SnWO5 [I4mm]; MACE-MPA-0 (machine-learned potential); average volume per atom: 19.4 Å3/atom
rutile vanadium(IV) oxide, ε_[001] = +1.2%, uniaxial; SevenNet-0 (machine-learned potential); average volume per atom: 10.3 Å3/atom [experiment: unstrained VO2 (P42/mnm): volume 9.77 Å³/atom (diffraction)]
nickeline (nickel monoarsenide), (0001) in-plane biaxial strain of -2.4%; r2SCAN meta-GGA (remark: without LO-TO splitting); top zone-centre optical mode: 261 cm-1
SnSi7C8 [R3m], -1% uniaxial strain along [11-20]; GFN1-xTB (tight binding); hole effective mass (harmonic mean over directions): 1.372 mₑ
InAl2Sb3 [P3m1]; PET-OMAD-S (machine-learned potential); bulk modulus B: 46 GPa
LiMgHBr2 [P2/m]; MACE-MPA-0 (machine-learned potential) (remark: without LO-TO splitting); top zone-centre optical mode: 1386 cm-1
wurtzite GaP [P63mc]; RPBE; Hill-averaged shear modulus G_H: 47.57 GPa; Young's modulus E in the Hill approximation: 116.8 GPa; elastic tensor component C11: 142.6 GPa; elastic tensor component C12: 44.78 GPa; elastic tensor component C13: 27.07 GPa [experiment: GaP (F-43m): shear modulus 56.5 GPa, Young's modulus 140 GPa]
TiInN2 [C2/m]; GGA-PBE; density of states within about 0.2 eV of the Fermi energy: 0.419 states/eV per atom
YScAuGa [P-43m]; TPSS (remark: doubtful: it includes the strain energy of another functional's geometry); E_f: -0.71 eV per atom
HfZrMo2C4 [C2/m]; MACE-MPA-0 (machine-learned potential); average volume per atom: 11.4 Å3/atom
WReS2Te2 [P-6m2]; r2SCAN+D3(BJ); average volume per atom: 21.6 Å3/atom
GaBNAs [P-6m2]; PBE+D3(BJ); average volume per atom: 15.9 Å3/atom
NaMgAs [P4/nmm]; HSE06@PBE; computed band-gap energy: 1.64 eV
NaAgH2O2 [Pma2]; DFT-LDA (remark: doubtful: it includes the strain energy of another functional's geometry); E_f: -1.07 eV per atom
ScGa5Al2O12 [R3]; vdW-DF; hole effective mass (harmonic mean over directions): 2.323 mₑ
Sc [Fm-3m]; PET-OMAD-S (machine-learned potential); Hill-averaged shear modulus G_H: 24.03 GPa; Young's modulus E in the Hill approximation: 61.99 GPa; elastic tensor component C11: 72.29 GPa; elastic tensor component C12: 37.69 GPa; elastic tensor component C44: 29.94 GPa [experiment: Sc (P63/mmc): Young's modulus 75.2 GPa (298 K); Sc (hexagonal, P63/mmc): shear modulus 29.1 GPa]
SnSi13 [R3]; SCAN; average volume per atom: 20.8 Å3/atom
cassiterite (tin(IV) oxide), strained +0.75% in shear between [100] and [001]; MACE-MPA-0+D3(BJ) (machine-learned potential) (remark: without LO-TO splitting); top zone-centre optical mode: 726 cm-1 [experiment: unstrained SnO2 (rutile, P42/mnm): highest zone-centre phonon 782 cm⁻¹ (single crystal, B2g, Raman active)]
CdSeMoO6, sheet, +0.5% in-plane biaxial strain; HSE06@PBE; EA: 4.60 eV
NdO2 (neodymium dioxide) [Fm-3m], at p = 4 GPa; HSEsol; net spin moment: 0.67 Bohr magnetons per atom
KLiBi2O6 [R3]; MACE-MPA-0 (machine-learned potential); lowest Γ-point phonon frequency excluding acoustic modes (imaginary reported as negative): 87.45 cm-1
Cs2ZnBr4 (caesium tetrabromozincate) [Pnma], ε_[010] = +1.5%, uniaxial; r2SCAN meta-GGA; longest Zn–X distance (X = first-shell neighbor): 2.413 angstrom
ordered TiTe1.5S0.5, sheet, +3% in-plane biaxial strain; GGA-PBE; work function Φ: 5.14 eV
CdZn5S5Se [P3m1], (11-20) in-plane biaxial strain of +2%; Stillinger-Weber (force field); total energy per atom referenced to zero strain: 6.373 meV atom⁻¹; mean biaxial stress (tension positive): 2.315 GPa
Rb2SnBr3I3 [Fmm2]; HSEsol; computed direct gap E_g,dir: 1.238 eV
V2WTi [Fm-3m]; PET-OMat-S (machine-learned potential); longitudinal acoustic velocity (polycrystalline average): 4.821 km s⁻¹; transverse elastic wave velocity in the polycrystal: 1.879 km s⁻¹; Debye characteristic temperature from elastic data: 257.9 K
In5GaNAs5 [Cm]; GGA-PBEsol; min. N–1NN distance: 1.982 angstrom; longest N–X distance (X = first-shell neighbor): 1.982 angstrom
La2GeBr2 [R-3m], same cell size and shape as La2GeI2; HSE06 hybrid DFT; computed direct gap E_g,dir: 0.885 eV
Hf2ZrTiO8 [P-42m], +2.4% biaxial strain in the (001) plane; r2SCAN meta-GGA; strain perpendicular to the (001) plane: -1.619 %
BN [P-6m2]; GFN1-xTB (tight binding); lowest Γ-point phonon frequency excluding acoustic modes (imaginary reported as negative): 10.61 cm-1
Sn2GeSiO8 [I-4]; DFT-LDA; average volume per atom: 9.8 Å3/atom
In2Al5BN8 [P3m1]; GGA-PBE; CBM effective mass: 0.29 mₑ